Simulation summary

Task: estimate the DFT (PBEsol) result for In2Ga4As3Sb3 [P3m1].
Answer: atomic volume 27.4 Å³ per atom

Task: estimate the MACE-MPA-0+D3(BJ) (machine-learned potential) result for rhombohedral ordered InP0.25As0.25Sb0.5 [R3m] (under 2 GPa pressure).
Answer: atomic volume 29.7 Å³ per atom

Q: What does PET-OMat-S (machine-learned potential) give for cubic lutetium gallium carbide (Lu3GaC) [Pm-3m]?
A: The atomic volume is 21.0 Å³ per atom.

Task: estimate the r2SCAN meta-GGA result for orthorhombic barium manganese oxide (BaMnO2) [Cmcm].
Answer: atomic volume 16.9 Å³ per atom

Q: What does DFT-LDA give for tetragonal F1 H2 K2 Rb1 [I4/mmm] ((001) biaxial strain, ε = -0.75%)?
A: The atomic volume is 19.7 Å³ per atom.

Q: What does r2SCAN+D3(BJ) give for tetragonal Ag1 Cu2 Sb1 Te4 [I-42m] ((110) biaxial strain, ε = -0.75%)?
A: The atomic volume is 28.7 Å³ per atom.

Q: What does OFR2 give for trigonal strontium calcium sulfide (Sr2CaS3) [P-3m1]?
A: The atomic volume is 25.3 Å³ per atom.

Task: estimate the HSE06 hybrid DFT result for beta-PtO2 [Pnnm] (-1.5% uniaxial strain along [001]).
Answer: atomic volume 10.5 Å³ per atom

Q: What does r2SCAN meta-GGA give for cubic BaCa3Pd intermetallic [Pm-3m]?
A: The atomic volume is 39.1 Å³ per atom.

Q: What does HSE06+D3(BJ) give for rhombohedral As1 Ca2 P1 S6 [R3]?
A: The atomic volume is 23.0 Å³ per atom.

Q: What does r2SCAN+SOC give for Hf3Mo2WN6 [R32]?
A: The atomic volume is 12.6 Å³ per atom.

Task: estimate the r2SCAN+SOC result for Rb2TeO3 [P321] (-0.75% biaxial strain in the (0001) plane).
Answer: atomic volume 22.7 Å³ per atom
Experiment gives unstrained Rb2TeO3 (C2/m) a volume of 22.73 Å³/atom (diffraction).